First-principles data

Q: What does DFT-PBEsol give for Ti6InSb in P-6m2 (at 7.5 GPa)?
A: The calculated band gap is 0.00 eV.

Q: What does r2SCAN+rVV10 give for Nb2Mo2Se5Te3 in Pm?
A: The density of states within about 0.4 eV of the Fermi energy is 0.378 states/eV per atom.

Q: What does DFT-PBE give for NbTiSiGe in Pmmm (lattice fixed to that of ZrTiSiGe)?
A: The average nearest-neighbor distance ⟨dNN⟩ is 2.717 Å and the mean bond length between the Nb site and its 12 nearest neighbours is 2.919 Å.

Task: estimate the CHGNet 0.3.0 (machine-learned potential) result for LaYAl2S6 in R32 (-2.4% biaxial strain in the (0001) plane).
Answer: E_strain 8.132 meV/atom and average in-plane stress (tensile positive) -2.542 GPa

Q: What does RPBE give for simple cubic Sb?
A: The calculated band gap is 0.00 eV.
When Sb (amorphous) is measured, the band gap is 0.1 eV.

Task: estimate the Stillinger-Weber (force field) result for ordered Cd0.5Zn0.5Se in P-4m2.
Answer: modulus of rigidity (Hill average) 29.46 GPa, Hill-averaged Young's modulus 75.85 GPa, elastic stiffness coefficient c11 110.4 GPa, elastic stiffness coefficient c12 31.61 GPa, elastic stiffness coefficient c13 40.90 GPa and elastic stiffness coefficient c33 87.85 GPa

Task: estimate the rigid-ion Morse (force field) result for cubic BaZrO3 (at 9 GPa).
Answer: cell volume per atom 14.1 Å^3/atom
Experiment gives BaZrO3 (Pm-3m) at ambient pressure a volume of 14.73 Å³/atom (diffraction).

Q: What does SevenNet-0 (machine-learned potential) give for LaThW2B8 in Amm2 (+0.75% isotropic strain within the (001) plane)?
A: The cell volume per atom is 11.6 Å^3/atom.

Q: What does DFT (LDA) give for LiCl in P63mc?
A: The conduction-band effective mass is 0.51 mₑ.

Task: estimate the GFN1-xTB (tight binding) result for In4BP5 in Cm (+1% isotropic strain within the (001) plane).
Answer: cell volume per atom 23.4 Å^3/atom

Task: estimate the DFT-PBE result for B35 FeGe.
Answer: net magnetic moment μ 0.67 μB per atom
When FeGe (cubic B20, P213) is measured, the saturation moment per atom is 0.5 μB.

Task: estimate the DFT-PBEsol result for A15 Zr3Sn in Pm-3n.
Answer: cell volume per atom 21.6 Å^3/atom
In the lab, it shows a volume of 22.31 Å³/atom (diffraction).

Task: estimate the DFT-PBE result for cubic perovskite YAlO3 in Pm-3m.
Answer: cell volume per atom 10.3 Å^3/atom
Experiment gives YAlO3 (P63/mmc) a volume of 12.34 Å³/atom (diffraction).

Task: estimate the PBE+U result for PbSc2TiO6 in R32.
Answer: conduction-band effective mass 1.82 mₑ

Q: What does DFT-PBE give for LiNiO2 in P4/mmm (+1.5% biaxial strain in the (110) plane)?
A: The cell length a is 2.901 Å, the lattice parameter c is 3.894 Å, the mass density is 4.950 g/cm3, the average nearest-neighbor distance ⟨dNN⟩ is 1.947 Å, the smallest first-neighbour distance of lithium is 1.947 Å and the largest Li–ligand distance in the first coordination shell is 2.079 Å.
When unstrained LiNiO2 (R-3m) is measured, the density is 4.8 g/cm³.

Q: What does DFT-PBEsol give for Cs2Cu2TiSe4 in P4_2/mcm (at 2 GPa)?
A: The cell length a is 5.697 Å, the lattice parameter c is 13.88 Å, the mass density is 5.577 g/cm3, the average nearest-neighbor distance ⟨dNN⟩ is 2.653 Å, the smallest first-neighbour distance of cesium is 3.541 Å and the largest Cs–ligand distance in the first coordination shell is 4.155 Å.
Experimentally, Cs2Cu2TiSe4 (P42/mcm) at ambient pressure has a = 5.852 Å (153 K, X-ray diffraction).

Q: What does CHGNet 0.3.0 (machine-learned potential) give for Y2Fe2O3S3 in P-4m2?
A: The cell volume per atom is 17.0 Å^3/atom.

Q: What does DFT-r2SCAN give for SnC in P6_3mc?
A: The directional harmonic mean hole mass ⟨1/mh*⟩⁻¹ is 0.214 mₑ.

Q: What does DFT-PBEsol give for TaZrCN in P3m1?
A: The elastic stiffness coefficient c13 is 99.12 GPa, the elastic stiffness coefficient c33 is 725.0 GPa and the elastic stiffness coefficient c44 is 76.98 GPa.

Task: estimate the HSE06@PBE result for In2GaAlO6 in P-6m2 (ε_[0001] = +0.8%, uniaxial).
Answer: calculated min. direct gap 3.420 eV

Task: estimate the DFT-PBEsol result for monoclinic HfO2 in P2_1/c (+3% isotropic strain within the (001) plane) (remark: doubtful).
Answer: directional harmonic mean hole mass ⟨1/mh*⟩⁻¹ 2.574 mₑ

Q: What does DFT-r2SCAN give for ScNbO4 in Cmmm?
A: The directional harmonic mean hole mass ⟨1/mh*⟩⁻¹ is 2.084 mₑ.

Q: What does DFT-PBE give for CaSn in Cmcm (ε_[001] = +1%, uniaxial) (remark: doubtful)?
A: The mean Fermi velocity ⟨vF⟩ is 3.913 10⁵ m/s.

Q: What does DFT-PBE give for NiFe in P4mm (-1.5% biaxial strain in the (001) plane)?
A: The density of states within about 0.2 eV of the Fermi energy is 0.746 states/eV per atom, the near-EF spin polarization is -39.67 %, the max. atomic spin moment ms is 2.607 Bohr magnetons, the E_strain is 4.292 meV/atom and the average in-plane stress (tensile positive) is -3.802 GPa.
In the lab, unstrained Fe0.5Ni0.5 (alloy, Fm-3m) shows an ordered moment of 2.54 μB (single crystal, for Fe, 300 K, disordered, neutron scattering).